Simulation summary

Formula  Symmetry  Case  lab value  Method  Remark  Result
In3AsSe6  P-1, #2  -  -  r²SCAN+rVV10  -  energy of formation -0.51 eV/atom
PtSiS  P213, #198  temperature: 300  -  r²SCAN+rVV10  -  lattice thermal conductivity along c at 300 K by the Boltzmann equation in r2SCAN 45.03 W/(m K)
ZnBeTe2  R3m, #160  temperature: 300  -  r²SCAN+rVV10  -  lattice thermal conductivity along c at 300 K by the Boltzmann equation in r2SCAN 19.69 W/(m K); rise in the lattice thermal conductivity in r2SCAN with dispersion forces at 300 K with one isotope of each element 8.3 %
NaLiGa2Te4  I-4  -  -  r²SCAN+rVV10  -  calculated band gap 2.01 eV
AlCl3  I4132  temperature: 300  -  r2SCAN  -  share of the heat-carrying phonons' scattering that is by four-phonon collisions at 300 K by the Boltzmann equation in r2SCAN 5.9 %
FeCr3O6  R3, #146  (0001) slab  -  r²SCAN+U  -  surface energy 1.55 J/m2
BaRe2O8  P31m, #157  -  -  r2SCAN  -  bulk modulus 37 GPa
Ca2SnO4  Pbam  wavelength: 193, thickness: 2000, diameter: 80, bias: 5, gap: HSE06, bands: semilocal  -  AMSET (on r²SCAN's bands)  -  mobility of electrons in the photodiode 99.3 cm²/(V s); mobility of holes in the photodiode 3.6 cm²/(V s)
Cu3Ga3Al  P-3m1  -  -  PBEsol  -  density 6.76 g/cm³; energy above competing phases 29 meV/atom; states at Fermi level 0.28 per eV per atom
CaAl2Sb2  R-3m, #166  -  -  r²SCAN+rVV10  -  shear modulus 31 GPa; Young's modulus 78 GPa
CoAuO2  R-3m  gap: HSE06, wavelength: 248, period: 100, width: 30, height: 150  -  Meep, on PBEsol  -  wire-grid extinction ratio at 248 nm 20.5 dB; wire-grid transmittance at 248 nm 43 %
CaCoN  P42/mmc, #131  -  -  HSE06  -  calculated band gap 0.74 eV
RhSnSbO6  Pc  -  -  r2SCAN  -  calculated band gap 0.57 eV
Li13Ni6Ge5O21F3  Cm, #8  -  -  r2SCAN  -  energy of formation -2.00 eV/atom
NaBi3Se4  Pm-3m  (221) surface  -  r²SCAN+rVV10  -  surface energy 0.16 J/m2
YOF  C2/c  -  YOF (R-3m): formation enthalpy -1235 kJ/mol (powder, 298 K, oxide melt drop solution calorimetry)  r2SCAN  -  energy of formation -4.18 eV/atom
GeO2  I41/amd  -  GeO2 (rutile, P42/mnm): bulk modulus 257.6 GPa (ultrasonics)  r2SCAN  -  bulk modulus 200 GPa
Fe2Ge3  P-4c2, #116  -  -  r2SCAN  -  density 7.82 g/cm³; cohesive energy 4.09 eV/atom
Pt2CuSn2  P-3m1  -  -  r²SCAN+rVV10  -  bulk modulus 138 GPa
K2Cu3Se3  Cmcm, #63  -  -  r²SCAN+rVV10, from the optical spectrum  -  plasma energy of the free electrons 2.69 eV
kotulskite (PdTe)  -  -  electron–phonon coupling constant 0.7 (polycrystal, by McMillan's formula, McMillan formula from Tc and a Debye temperature of 200 K)  linear response in PBEsol  -  electron-phonon coupling λ 0.72
MgGeN2  I-42d, #122  -  MgGeN2 (Pna21): density 4.41 g/cm³ (X-ray density, X-ray powder diffraction)  r2SCAN  -  density 4.43 g/cm³; energy above competing phases 27 meV/atom; cohesive energy 4.50 eV/atom
Sc2S3  C2/m, #12  (30-2) slab  -  r2SCAN  -  surface energy 0.53 J/m2
NbV3Co4Si4  P-43m, #215  -  -  r2SCAN  -  shear modulus 117 GPa; Young's modulus 295 GPa
InSI  Pbca, #61  -  -  HSE06  -  calculated band gap 2.65 eV
Na2TaWO6  R32, #155  -  -  r2SCAN  -  phonon-limited resistivity at 300 K 25.0 μΩ cm
Rb2CdGeTe4  I-42m  (110) surface  -  r²SCAN+rVV10  may be polar  surface energy 0.70 J/m2
LiTiO2  Pmmn, #59  -  -  r2SCAN  -  width of the clear window above the lowest plasmon 0.26 eV; chroma C* 37; lightness L* 71; redness a* 10; yellowness b* 36; least plasma energy over polarisations 0.33 eV
Y4ZrN5  I4/m, #87  -  -  r²SCAN+rVV10  -  density 6.17 g/cm³; energy above competing phases 9 meV/atom; cohesive energy 6.78 eV/atom; states at Fermi level 0.14 per eV per atom
Li2O  Fm-3m, #225  -  -  r²SCAN, without spin-orbit coupling, over all directions  -  mean electron mass 0.52 m_e
SrMo2O4  P-1  -  -  HSE06  -  net moment 0.00 μB/atom
Li3Sc3Mo4S14  P1, #1  -  -  r2SCAN  -  density 3.49 g/cm³; energy above competing phases 69 meV/atom; cohesive energy 4.79 eV/atom